{"compound": "ZnCd2MgO4", "space_group": "No. 25", "method": "HSE06+D3(BJ)", "calculated minimum direct band gap [eV]": 1.999}
{"compound": "C4H10NO5Re", "space_group": "No. 29", "system": "at 1 GPa", "method": "HSEsol+SOC", "calculated minimum direct band gap [eV]": 5.216}
{"compound": "Mg2RhAl3", "space_group": "R-3m", "system": "at 10 GPa", "method": "r2SCAN", "unit-cell edge length a [Å]": 5.103, "unit cell dimension c [Å]": 12.21, "crystal density [g/cm3]": 4.207, "mean NN distance [Å]": 2.644}
{"compound": "Ge2SnS2Te", "space_group": "No. 156", "method": "PET-MAD-S 1.6 (machine-learned potential)", "remark": "without LO-TO splitting", "highest Γ-point phonon frequency [cm-1]": 263}
{"compound": "TaLi3O4", "space_group": "No. 217", "method": "HSE06", "calculated minimum direct band gap [eV]": 6.077, "median optical transition energy [eV]": 11.21, "experiment": "TaLi3O4 (alloy, Fm-3m): smallest direct gap = 4.95 eV (diffuse reflectance)"}
{"compound": "CdLi2STe", "space_group": "No. 156", "method": "PBEsol", "C33 [GPa]": 53.21, "C44 [GPa]": 14.55, "Poisson's ratio (Hill)": 0.312, "polycrystalline longitudinal sound velocity [km s⁻¹]": 3.482, "S-wave velocity of the polycrystalline material [km s⁻¹]": 1.819, "Debye temperature derived from elastic moduli [K]": 217.3}
{"compound": "GaNi5Se2", "space_group": "No. 139", "system": "(001) biaxial strain, ε_∥ = -3%, ε_⊥ = 0", "method": "TASK", "density of states N(E) averaged over approximately E_F ± 0.2 eV [states/eV per atom]": 0.465}
{"compound": "AlB2-type TaB2", "system": "-1.5% uniaxial deformation along [0001]", "method": "HSE06", "density of states N(E) averaged over approximately E_F ± 0.2 eV [states/eV per atom]": 0.272, "mean carrier speed at the Fermi energy [10⁵ m/s]": 10.62}
{"compound": "Al2Sr4C", "space_group": "No. 141", "method": "MS-PBEl", "density of states N(E) averaged over approximately E_F ± 0.4 eV [states/eV per atom]": 0.867}
{"compound": "hexagonal WO3", "space_group": "No. 191", "system": "strained +2.25% in shear between [1-100] and [0001]", "method": "r2SCAN", "CBM effective mass [m_e]": 0.28, "experiment": "unstrained WO3 (P21/c): electron mass = 0.9 m_e (298 K, approximate value)"}
{"compound": "BaPb3S4", "space_group": "P4/mmm", "method": "LDA", "hole eff. mass (directional harmonic avg.) [m_e]": 0.144}
{"compound": "CdSnTe2", "space_group": "No. 160", "method": "r2SCAN", "hole eff. mass (directional harmonic avg.) [m_e]": 0.400}
{"compound": "Al2Fe3", "space_group": "No. 43", "system": "-1.6% (010) biaxial strain", "method": "r2SCAN", "calculated electronic band gap [eV]": 0.00}
{"compound": "Sm3S4", "space_group": "I-43d", "system": "on the lattice of La3S4", "method": "HSE06", "calculated electronic band gap [eV]": 0.00}
{"compound": "InCuCoSb", "space_group": "No. 10", "method": "PBEsol+DMFT", "largest screened d-shell local moment in the paramagnetic phase [Bohr magnetons]": 0.247, "maximum equal-time d-shell moment [Bohr magnetons]": 1.416, "quasiparticle mass enhancement factor m*/m_b": 1.333}
{"compound": "Rb2CdGeSe4", "space_group": "I-4", "method": "TASK", "calculated electronic band gap [eV]": 2.82}
{"compound": "KFr3Br4", "space_group": "No. 65", "system": "+3% uniaxial deformation along [010]", "method": "rSCAN", "calculated electronic band gap [eV]": 4.22}
{"compound": "monoclinic AgCNS", "system": "-1.5% (100) biaxial strain", "method": "r2SCAN", "hole eff. mass (directional harmonic avg.) [m_e]": 1.245, "E_strain [meV/atom]": 0.523, "average in-plane stress (tensile positive) [GPa]": -0.258}
{"compound": "Mg3WPd12", "space_group": "P4/mmm", "method": "PBEsol", "calculated electronic band gap [eV]": 0.00}
{"compound": "RbCsF4", "space_group": "No. 141", "method": "PBEsol", "compression modulus [GPa]": 22}
{"compound": "Pt3Mn", "space_group": "No. 123", "system": "+0.8% (001) biaxial strain", "method": "PBEsol", "density of states N(E) averaged over approximately E_F ± 0.4 eV [states/eV per atom]": 0.904, "maximum local spin moment [Bohr magnetons]": 3.271, "average in-plane stress (tensile positive) [GPa]": 2.630, "experiment": "unstrained Pt3Mn (Cu3Au type, Pm-3m): ordered moment = 3.64 μB (for Mn)"}
{"compound": "Pd5NiC2", "space_group": "No. 5", "method": "r²SCAN+rVV10", "density of states N(E) averaged over approximately E_F ± 0.2 eV [states/eV per atom]": 0.420}
{"compound": "D022 Al3V", "system": "strained +3.6% in shear between [100] and [001]", "method": "optB88-vdW", "reflectivity at 589 nm [%]": 55.16, "index of refraction at 589 nm": 5.245, "k at 589 nm": 2.791, "index of refraction at 193 nm": 0.836, "k at 193 nm": 3.117}
{"compound": "AlCu2Sr2", "space_group": "No. 166", "method": "PET-OMat-S (machine-learned potential)", "atomic volume [Å3/atom]": 29.4}